Cu2HgSnSe3S [Cm] | optB88-vdW | average volume per atom: 25.2 Å3/atom
CaAuBi₂ [No. 139] | PET-OMAD-S (machine-learned potential) | average volume per atom: 25.8 Å3/atom
KCrS2 [P-3m1] | PET-OMat-S (machine-learned potential) | average volume per atom: 20.9 Å3/atom [expt.: KCrS2 (R-3m): volume = 19.99 Å³/atom (diffraction)]
In₃GaBP₂As₃ [No. 5] | MACE-MPA-0 (machine-learned potential) | average volume per atom: 23.8 Å3/atom